First-principles data

compound  space group  case  theory  remark  result  measured
Ba2BiInSe5  Cmc21  -  AM05  -  theoretical energy gap 1.1 eV  optical gap = 1.4 eV (powder, 298 K, diffuse reflectance)
OsSb2  Pnnm  on the r2SCAN structure  r²SCAN with independent particles and HSE06's gap, where absorption reaches 1 per μm  by direct transitions alone, 0.62 eV above the indirect gap  theoretical E_g,opt 1.44 eV  band gap = 0.2 eV
tetragonal Li₂B₄O₇  #110  -  HSEsol  -  elastic constant C33 40.5 GPa; elastic constant C44 57.0 GPa; elastic constant C66 59.2 GPa  C33 = 55.4 GPa (tetragonal), C44 = 57.3 GPa (tetragonal), C66 = 48.2 GPa (single crystal, 298 K, plate resonance)
double perovskite Ba₂ZnWO₆  -  -  BEEF-vdW  -  unit-cell edge length a 8.229 Å  a = 8.118 Å (powder XRD)
rhodochrosite (MnCO3)  R-3c  -  PBE+U  in its own antiferromagnetic order  net magnetic moment μ 0.0 Bohr magnetons per atom  -
scheelite SrWO4  I41/a  -  B3LYP  -  theoretical direct band gap 6.36 eV  -
YAB (YAl₃(BO₃)₄)  -  -  rVV10  -  formation energy from the elements -3.0 eV per atom  -
Sr2Si5N8  Pmn21  on the r2SCAN structure  evGW0  -  theoretical energy gap 5.2 eV  optical gap = 4.4 eV (approximate, reflection spectrum)
fluorite-type TiH₂  -  -  DFT-LDA  -  unit-cell edge length a 4.341 Å  a = 4.461 Å (fcc, made under electron beam, 1 Mrad/s, X-ray diffraction)
andradite (Ca₃Fe₂Si₃O₁₂)  -  -  B3LYP  -  B_0 146 GPa  bulk modulus = 157 GPa (andradite, garnet, single crystal, 298 K, adiabatic, 96 mol% andradite)
tetragonal CeB₄  #127  -  r²SCAN+D4  -  formation energy from the elements -0.7 eV per atom  -
triclinic La₄Cu₆MnS₁₀  #2  -  DFT (PBE)  -  V/N 20 Å³ per atom  volume = 19.36 Å³/atom (diffraction)
monoclinic CoP₂  #14  -  MS2  -  V/N 13 Å³ per atom  -
wurtzite AlN  P63mc  on the r2SCAN structure  LC-ωPBE  -  theoretical energy gap 11.1 eV  band gap = 6.2 eV (2H, direct)
Nb3Ir  Pm-3n  -  vdW-DF3-opt2  -  V/N 17 Å³ per atom  volume = 16.89 Å³/atom (diffraction)
rhombohedral Sc₃CrO₆  #148  -  HSE06 hybrid DFT  in its own antiferromagnetic order  net magnetic moment μ 0.0 Bohr magnetons per atom  -
orthorhombic SiSe2  Ibam  -  vdW-DF3-opt2  -  formation energy from the elements -0.4 eV per atom  formation enthalpy = -180 kJ/mol (298 K, thermochemical tables)
cubic MnV₂O₄  #227  -  PBE+D3  D3 may have made this false  Mn spin magnetic moment m_s 3.63 μB; V spin magnetic moment m_s 1.30 μB  ordered moment = 4.2 μB (for Mn, roughly, at 5 K, by neutron diffraction, on a powder), ordered moment = 1.3 μB (for V, roughly, at 5 K, by neutron diffraction, on a powder)
orthorhombic Re₂P  #62  -  r²SCAN+D3  -  elastic constant C33 543 GPa; elastic constant C44 232 GPa; elastic constant C66 194 GPa  -
brownmillerite Ca₂Fe₂O₅  -  -  AM05  -  V/N 12 Å³ per atom  volume = 12.46 Å³/atom (diffraction)
CsCl-type CsBr  Pm-3m  -  r²SCAN+D3  -  V/N 39 Å³ per atom  -
perovskite NaMgF₃  #62  -  PBE0  -  formation energy from the elements -3.4 eV per atom  formation enthalpy = -1716 kJ/mol (298 K)
NH4Cl  P-43m  -  r²SCANh  -  isotropic modulus of rigidity 14.2 GPa; E_iso 36.2 GPa; isotropic transverse contraction ratio 0.270; elastic constant C11 47.5 GPa; elastic constant C12 15.6 GPa; elastic constant C13 15.6 GPa  -
Fe2P-type Pt₂Ge  #189  -  r²SCAN-L  -  V/N 16 Å³ per atom  -
beta-NbPt₃  -  -  r²SCAN+rVV10  -  cohesive energy 7.01 eV per atom  -
cubic GaMo₄S₈  -  -  r²SCAN0  -  net magnetic moment μ 0.1 Bohr magnetons per atom  -
zinc-blende ZnSe  #216  using r2SCAN+D4 cell and atomic positions  r2SCAN meta-GGA  -  optical permittivity ε_opt 6.39  electronic permittivity = 5.9 (cubic)
AlV4S8  F-43m  on the r2SCAN structure  PBEsol with its own U and V  -  V spin magnetic moment m_s 1.78 μB  -
A15 Nb₃Ge  -  -  OFR2  -  longitudinal elastic wave velocity 5.57 km/s; v_T 2.66 km/s; Debye temperature (Θ_D) 347 K  longitudinal speed of sound = 5.78 km/s (300 K), transverse speed of sound = 2.9 km/s (300 K), Debye temperature = 302 K
triclinic FeGe(OH)₆  #1  -  HSE06+D3  D3 may have made this false  V/N 7 Å³ per atom  -
tetragonal LaOBr  #129  -  HSE06 hybrid DFT  -  theoretical energy gap 5.4 eV  band gap = 5.35 eV (powder, diffuse reflectance)
cubic NaBrO₃  #198  -  DFT (PBEsol)  -  ε_s 6  static permittivity = 5.7 (298 K, at 1 kHz, constant stress)